When Li$_3$Sb [Pm-3n, no. 223] is calculated with optB88-vdW, the computed direct gap E$_g$,dir is 0.558 eV. In the lab, Li3Sb (Fm-3m) shows a smallest direct gap of 3.1 eV (film, optical).
We ran HSE06 hybrid DFT on BaMn$_2$SbAs [I4mm, no. 107] (remark: not the ground state; doubtful: it relaxed to a cell whose proportions differ from the given one's by over 8%) and found that its V/N is 27.4 Å³ per atom.
We ran vdW-DF2 on Mg$_2$ZnO$_3$ [P3m1, no. 156] and found that its computed direct gap E$_g$,dir is 1.960 eV.
We ran DFT (PBEsol) on LiLa$_2$AuO$_2$Te$_2$ [P-4m2, no. 115] and found that its softest optical mode frequency at q = 0 (negative if unstable) is 39.43 cm^-1.
We ran r²SCAN+D3(BJ)-ATM on ordered Ca$_2$PCl$_{0.5}$I$_{0.5}$ [R-3m, no. 166] and found that its softest optical mode frequency at q = 0 (negative if unstable) is 56.33 cm^-1, its mean high-frequency relative permittivity is 5.226, its orientationally averaged refractive index in the long-wavelength limit is 2.286 and its optical anisotropy Δn (n$_e$ − n$_o$) is -0.144.
When ordered Sn$_{0.25}$Ge$_{0.75}$ [P-4m2, no. 115] (ε$_{biax}$ = -0.5% in the (001) plane) is calculated with GFN1-xTB (tight binding), the V/N is 26.0 Å³ per atom.
We ran DFT (PBEsol) on RbCa$_2$TaO$_5$ [Immm, no. 71] and found that its formation energy per atom is -2.85 eV atom⁻¹.
When Sr$_2$AuO$_2$Cl [R-3m, no. 166] is calculated with WC, the computed band gap is 2.70 eV.